Computed values

Calculations on strontium titanate (SrTiO3) (R3m) with AM05 yield a volume of 11.9 Å³/atom. In experiments on SrTiO3 (Pm-3m), the volume is 11.91 Å³/atom (diffraction). With rigid-ion Morse (force field), we obtain for ZrSi3O8 (C2) (at 9 GPa) (remark: doubtful) a volume of 10.1 Å³/atom. With PET-MAD-S 1.6 (machine-learned potential), we obtain for Cd3ZnSe4 (P3m1) (+1.5% uniaxial strain along [11-20]) a volume of 27.4 Å³/atom. Calculations on CSi9 (I-4m2) with PBEsol yield a volume of 17.8 Å³/atom. Calculations on potassium tetrachloropalladate(II) (K2PdCl4) (I4/mmm) with PBEsol yield a volume of 26.1 Å³/atom. Experiment gives K2PdCl4 (P4/mmm) a volume of 28.77 Å³/atom (diffraction). Calculations on HfCoGe2Si2 (C2) (at 5 GPa) with LDA yield a volume of 14.0 Å³/atom. With GFN1-xTB (tight binding), we obtain for Pt (Fm-3m) (at 16 GPa) a volume of 16.1 Å³/atom. As measured, Pt (Fm-3m) at ambient pressure has a volume of 15.08 Å³/atom (diffraction). Calculations on Ta2TiC3 (P-3m1) (-1.5% uniaxial strain along [0001]) with PET-OMAD-S (machine-learned potential) yield a volume of 10.5 Å³/atom. Calculations on bcc niobium with PBEsol yield a volume of 17.4 Å³/atom. In the lab, it shows a volume of 17.98 Å³/atom (diffraction). Calculations on h-boron nitride (P63/mmc) (-1% uniaxial strain along [1-100]) with LDA yield a volume of 8.6 Å³/atom. Experiment gives unstrained BN (P63/mmc) a volume of 9.04 Å³/atom (diffraction). With r²SCAN, we obtain for Na2NCl (P-6m2) a volume of 18.5 Å³/atom. With PBE, we obtain for Be12Ta (I4/mmm) a volume of 8.6 Å³/atom.